First-principles data

Q: What does r2SCAN+rVV10 give for BaCu6P2 (No. 139)?
A: The theoretical band gap is 0.00 eV.

Task: estimate the DFT-r2SCAN result for Ti5Pb3O (No. 193).
Answer: theoretical band gap 0.00 eV

Q: What does DFT-HSE06 give for lanthanum oxyiodide (No. 129)?
A: The theoretical band gap is 4.59 eV.
When LaOI (P4/nmm) is measured, the optical gap is 4.82 eV (powder, diffuse reflectance edge).

Q: What does DFT-HSE06 give for BaC4O4 (I4/mcm)?
A: The theoretical band gap is 4.18 eV.

Task: estimate the DFT-HSE06 result for CoSBr (No. 59).
Answer: theoretical band gap 1.13 eV

Q: What does DFT-HSE06 give for zinc silicon nitride (No. 26)?
A: The theoretical band gap is 4.21 eV.

Q: What does DFT-HSE06 give for cubic cesium antimonide (No. 225)?
A: The theoretical band gap is 1.27 eV.
Experiment gives Cs3Sb (Fm-3m) a band gap of 1.6 eV (DO3).

Q: What does DD-r2SCANH with spin-orbit coupling give for Al15AsO24 (No. 146)?
A: The theoretical band gap is 6.31 eV.

Q: What does DFT-HSE06 give for CaSn2P2 (R-3m)?
A: The theoretical band gap is 0.00 eV.

Q: What does G0W0 with spin-orbit coupling give for KBiO2 (C2/c)?
A: The theoretical band gap is 3.19 eV.

Q: What does DFT-HSE06 give for YAgS2 (No. 109)?
A: The theoretical band gap is 1.88 eV.

Q: What does DFT-HSE06 give for RbB2F7 (No. 5)?
A: The theoretical band gap is 10.56 eV.

Task: estimate the DFT-HSE06 result for strontium niobium oxynitride (No. 46).
Answer: theoretical band gap 2.62 eV
Measurements on SrNbO2N (alloy, I4/mcm) find a band gap of 1.9 eV (optical absorption edge).

Q: What does DFT-r2SCAN give for double perovskite Sr2CrOsO6 (No. 148)?
A: The theoretical band gap is 1.00 eV.

Q: What does r2SCAN+D3 give for Ba3PCl3 (Pm-3m)?
A: The theoretical band gap is 1.20 eV.

Q: What does DFT-HSE06 give for TlInSe2 (P63/mmc)?
A: The theoretical band gap is 0.44 eV.
Experiment gives TlInSe2 (I4/mcm) a band gap of 1.1 eV.

Task: estimate the DFT-HSE06 result for CsBeInF4 (No. 62).
Answer: theoretical band gap 5.09 eV

Q: What does DFT-r2SCAN give for KZn2ScTe4 (No. 12)?
A: The theoretical band gap is 1.44 eV.

Q: What does DFT-r2SCAN give for TiWAl6 (No. 123)?
A: The theoretical band gap is 0.00 eV.

Q: What does DFT-HSE06 give for Li8GeO6 (No. 5)?
A: The theoretical band gap is 5.50 eV.

Q: What does r2SCAN+rVV10 give for InGa3O6 (No. 8)?
A: The theoretical band gap is 2.60 eV.
In the lab, In0.5Ga1.5O3 (alloy, monoclinic beta-Ga2O3 type (dominant), C2/m) shows a band gap of 4.55 eV (film).

Task: estimate the DD-RSH-CAM with spin-orbit coupling result for Hg2P2O7·2H2O (No. 2).
Answer: theoretical band gap 5.75 eV

Q: What does DD-r2SCANH with spin-orbit coupling give for Ca3(SeO3)2Cl2 (No. 12)?
A: The theoretical band gap is 7.37 eV.

Task: estimate the DFT-HSE06 result for half-Heusler TiPtGe.
Answer: theoretical band gap 1.63 eV